In the lab, V2O3 (R-3c) shows a volume of 9.91 Å³/atom (diffraction). We ran DFT-r2SCAN on corundum-type V$_{2}$O$_{3}$ in R-3c, no. 167 and found that its average volume per atom is 10.1 Å³/atom.
When As$_{N}$ (site 2 of 2) in In$_{3}$NP$_{2}$ in Cm, no. 8 (sublattice concentration 1/6) is calculated with DFT-r2SCAN, the energy of substitution is -0.97 eV.
When N substituting for O (site 3 of 4) in Rb4CuSi2O7 in P-1 (1 in 14) is calculated with DFT (LDA) (remark: doubtful: it includes the strain energy of another functional's geometry), the energy of substitution is 5.41 eV.
We ran DFT-PBEsol on the (100) surface of VMo in P4/nmm (12.2 Å film) (remark: doubtful: the cells may differ in a second way, such as a distortion that only some of them made, so their differences needn't come from the stated change) and found that its surface formation energy is 3.46 J m-2.
We ran DFT-HSE06 on the (010) facet of TaRuSi in P2$_{1}$/m, no. 11 (7.4 Å thin film) and found that its vacuum work function is 4.51 eV.
We ran DFT-r2SCAN on In$_{Ca}$ in double perovskite Ca$_{2}$CoTeO$_{6}$ (sublattice concentration 1/8) and found that its lattice constant a is 5.416 angstrom, its unit-cell edge length b is 5.613 angstrom, its c-axis length is 9.391 angstrom, its avg. dopant–NN distance (8 neighbors) is 2.402 angstrom and its ΔV/V (per-atom volumes) is 0.129 %.
When HfTa2Zr3GaBi2 in Amm2 is calculated with DFT-r2SCAN, the density of states within about 0.4 eV of the Fermi energy is 0.615 states/eV per atom.
When CoPd$_{2}$Ni in Cmmm, no. 65 is calculated with DFT-PBEsol, the density of states within about 0.4 eV of the Fermi energy is 1.351 states/eV per atom, the spin polarisation of the electronic states near the Fermi level is -66.71 % and the largest on-site spin moment is 1.949 μB.
We ran r2SCAN+rVV10 on Pb$_{8}$Sn$_{4}$S$_{9}$BrSe$_{2}$ in Cm, no. 8 (far configuration) (remark: doubtful: it includes the strain energy of another functional's geometry) and found that its pair binding energy (negative = bound) is 0.419 eV.
When a neutral H interstitial in SrPtGa6 in P4/mmm (32-atom cell) is calculated with DFT (LDA), the density of states within about 0.4 eV of the Fermi energy is 0.286 states/eV per atom.
When neutral Si$_{P}$ in Ca$_{2}$Cu$_{4}$Si$_{3}$P in P4mm, no. 99 (periodic cell with 40 atoms) is calculated with DFT-r2SCAN, the density of states within about 0.4 eV of the Fermi energy is 0.264 states/eV per atom.
When Sr$_{6}$RhSb$_{2}$ in P-62m, no. 189 is calculated with MS-B86bl, the density of states within about 0.2 eV of the Fermi energy is 0.805 states/eV per atom.